Compound & Symmetry & System & lab value & Method & Remark & Result \\
\hline
O5TaV(010) slab & P21/m, no. 11 & 5.6 Å film & - & DFT-PBE & doubtful: the cells may differ in a second way, such as a distortion that only some of them made, so their differences needn't come from the stated change & E_surf 0.44 J/m2 \\
tungsten disulfide & P63/mmc, no. 194 & - & band gap 1.35 eV (2H) & DFT-r2SCAN & - & calculated band-gap energy 1.00 eV \\